GGA-PBEsol run on Ba₃Mg₂Cu₂P₄ (P3̄m1) finished: second-order elastic constant C44 = 42.58 GPa, Poisson's ratio (Voigt–Reuss–Hill average) = 0.235, aggregate compressional wave velocity VP = 4.939 km s⁻¹, transverse elastic wave velocity in the polycrystal = 2.907 km s⁻¹, ΘD (elastic) = 335.9 K
r²SCAN+rVV10 run on RuLiO3 (Pmmm) finished: mean density of states in a window of roughly ±0.2 eV centred on EF = 0.657 states/eV per atom
r²SCAN+D3(BJ) run on Se2S (C2), -0.5% biaxial strain in the (010) plane (remark: doubtful: it relaxed to a cell whose proportions differ from the given one's by over 8%) finished: V/N = 26.2 Å^3/atom
r²SCAN run on post-perovskite MgGeO₃ finished: unit cell dimension a = 2.810 angstrom, lattice constant b = 9.335 angstrom, c = 6.931 angstrom, theoretical density = 5.294 g cm⁻³, mean nearest-neighbor separation = 1.930 angstrom; vs measured: MgGeO3 (ilmenite, R-3): density 4.97 g/cm³
SOGGA run on ordered In₀.₈Al₀.₂As₀.₂P₀.₈ (R3m) finished: directional harmonic mean hole mass ⟨1/mh*⟩⁻¹ = 0.151 m0
GGA-PBEsol run on Cs2KZrOH5 (I4mm), +1% uniaxial strain along [100] finished: energy difference ΔE with respect to the unstrained lattice = 0.188 meV/atom, stress along the uniaxial loading direction (positive for tension) = 0.302 GPa
r²SCAN run on Ba₅AsP₇ (Cm) (remark: doubtful) finished: static dielectric constant κ = 24.9
HLE17 run on ordered In₀.₈Ga₀.₂N (R3̄m), keeping the Sc₄GaN₅ lattice finished: computed electronic band gap = 1.09 eV; vs measured: In0.8Ga0.2N (alloy, P63mc): band gap 0.98 eV (film, 10 K, photoluminescence)